Computed values

formula & space group & system & experiment & functional & ΔE$_{f}$ [eV/atom] \\
\hline
YPbGe & Cmcm & - & - & DFT-r2SCAN & -0.58 \\
Ge3 O8 Zn2 & P$\bar{3}$, #147 & - & - & DFT-r2SCAN & -1.74 \\
two-layer pseudowollastonite (calcium metasilicate) & - & - & formation enthalpy -377.4 kcal/mol (α (pseudowollastonite), 298 K) & SCAN & -3.28 \\
Li7Be4Mo9Si14N36 & Cm & - & - & r2SCAN+rVV10 & -1.18 \\
Ba2 Nb1 O6 Zr1 & R3, #146 & - & - & DFT-r2SCAN & -3.28 \\
Ac1 La3 O14 Ti4 & R$\bar{3}$m, #166 & - & - & r2SCAN+U & -3.59 \\
ordered La$_{2}$Te$_{1.5}$S$_{1.5}$ & Pmc2$_{1}$, #26 & - & - & r2SCAN+rVV10 & -2.18 \\
Cs1 F3 V1 & R$\bar{3}$m, #166 & - & - & r2SCAN+U & -3.04 \\
osmium dioxide (OsO$_{2}$) & P4$_{2}$/mnm, #136 & spin-unpolarized & OsO2 (P42/mnm): formation enthalpy -295.8 kJ/mol, or -1.022 eV/atom (298.15 K, solid-electrolyte emf with DSC heat capacity) & DFT-r2SCAN & -1.05 \\
Ca2ThBrF5 & R-3m & - & - & r2SCAN+rVV10 & -3.70 \\
O1 Sc3 & P$\bar{3}$m1, #164 & - & - & DFT-r2SCAN & -1.54 \\
Re3 Tc1 V12 & Cmmm, #65 & - & - & DFT-r2SCAN & -0.31 \\